{"formula": "(0001)-oriented Co₄Fe surface", "sg": "P3̄m1, no. 164", "case": "20.2 Å thick layer", "xc": "HSE", "computed band gap [eV]": 0.00}
{"formula": "MgNa₄Ge₂Se₆", "sg": "C2, no. 5", "xc": "HSE", "computed band gap [eV]": 2.91, "expt.": "band gap = 2.53 eV"}
{"formula": "ordered MgSb₀.₅As₁.₅", "sg": "Cmc2₁, no. 36", "xc": "LAK", "computed band gap [eV]": 1.03}
{"formula": "BiYLa₂Te₂", "sg": "C2, no. 5", "xc": "GGA-PBEsol", "computed band gap [eV]": 0.00}
{"formula": "ordered Ca₂Sn₀.₅Ge₀.₅Te₃", "sg": "C2/m, no. 12", "xc": "HSE", "computed band gap [eV]": 1.51}
{"formula": "ordered Sn₀.₂₅Ge₀.₅Si₀.₂₅S₂", "sg": "P4̄, no. 81", "xc": "HSE", "computed band gap [eV]": 3.51}
{"formula": "Li2Sr2AsP", "sg": "Pmc21", "xc": "HSE", "computed band gap [eV]": 1.79}
{"formula": "ordered YIn₀.₇₅Ga₀.₂₅Al₂", "sg": "I4/mmm, no. 139", "xc": "HSE", "computed band gap [eV]": 0.00}
{"formula": "Pt₂YCa", "case": "(110)-cut slab, ~10 Å thick, indexed on the ordered crystal's axes, outermost Ca replaced by Cd", "xc": "HSE", "computed band gap [eV]": 0.00}
{"formula": "(100)-oriented Ca₂AsH surface", "sg": "P4/nmm, no. 129", "case": "10.9 Å thick layer", "xc": "HSE", "computed band gap [eV]": 1.71}
{"formula": "(010)-oriented SnCuPt₄ surface", "sg": "C2/m, no. 12", "case": "9.4 Å thick layer", "xc": "HSE", "computed band gap [eV]": 0.00}
{"formula": "Li₃SbNi₂O₆", "sg": "C2/m, no. 12", "xc": "r²SCAN", "computed band gap [eV]": 2.83}
{"formula": "(001)-oriented monoclinic wolframite-type WCuO₄ surface", "case": "7.5 Å thick layer", "xc": "HSE", "remark": "not the ground state", "computed band gap [eV]": 2.96, "expt.": "bulk WCuO4 (triclinic, wolframite-related, P-1): band gap = 2.3 eV (300 K, optical absorption)"}
{"formula": "SnNbTiHf", "case": "(110)-cut slab, around 12 Å in thickness", "xc": "rev-vdW-DF2", "computed band gap [eV]": 0.00}
{"formula": "(100)-oriented NiY₂BaO₅ surface", "sg": "Immm, no. 71", "case": "5.6 Å thick layer", "xc": "HSE", "remark": "not the ground state; doubtful: two programs disagree under PBEsol", "computed band gap [eV]": 3.07, "expt.": "bulk NiY2BaO5 (Immm): band gap = 2.3 eV (photoemission and inverse photoemission)"}
{"formula": "InTlF₃", "sg": "I4/mmm, no. 139", "xc": "r²SCAN", "computed band gap [eV]": 3.02}
{"formula": "(110)-oriented InIr₂W surface", "sg": "P4/mmm, no. 123", "case": "4.0 Å thick layer", "xc": "r²SCAN", "computed band gap [eV]": 0.00}
{"formula": "(110)-oriented ordered RuGe₀.₂Si₀.₈ surface", "sg": "P4/mmm, no. 123", "case": "6.2 Å thick layer", "xc": "GGA-PBEsol", "computed band gap [eV]": 0.00}
{"formula": "Cr₂TiTe₆", "sg": "C2/m, no. 12", "xc": "PBEsol+DMFT", "computed band gap [eV]": 0.00}
{"formula": "InAgTi", "sg": "P6₃/mmc, no. 194", "xc": "HSE12s", "computed band gap [eV]": 0.00}
{"formula": "(100)-oriented InZnNO surface", "sg": "Pca2₁, no. 29", "case": "5.9 Å thick layer", "xc": "HSE", "computed band gap [eV]": 1.75}
{"formula": "(001)-oriented Ca₂SiS₄ surface", "sg": "Fddd, no. 70", "case": "11.2 Å thick layer", "xc": "HSE", "computed band gap [eV]": 3.79}
{"formula": "(010)-oriented ordered In₀.₈Ga₀.₂Te surface", "sg": "Immm, no. 71", "case": "9.2 Å thick layer", "xc": "HSE", "computed band gap [eV]": 0.00}
{"formula": "Al₈Ru", "case": "(100)-cut slab, film thickness ~13 Å, {110}-oriented with respect to the parent cubic axes, Ga in place of the outermost Al", "xc": "GGA-PBEsol", "computed band gap [eV]": 0.00}